Simulation summary

Q: What does MACE-MPA-0+D3(BJ) (machine-learned potential) give for LaSrNO [R3m]?
A: The ΔE_f is -2.2 eV atom⁻¹.

Task: estimate the PET-OMat-S (machine-learned potential) result for MnMoTaGe [F-43m].
Answer: ΔE_f 0.0 eV atom⁻¹

Task: estimate the DFT (r2SCAN) result for RbHTe [P21/m].
Answer: ΔE_f -0.7 eV atom⁻¹

Q: What does PET-OMat-S (machine-learned potential) give for L21 MnCo2Si?
A: The ΔE_f is -0.4 eV atom⁻¹.
In the lab, it shows a formation enthalpy of -169 kJ/mol, or -0.439 eV per atom (at 298 K, by direct synthesis calorimetry).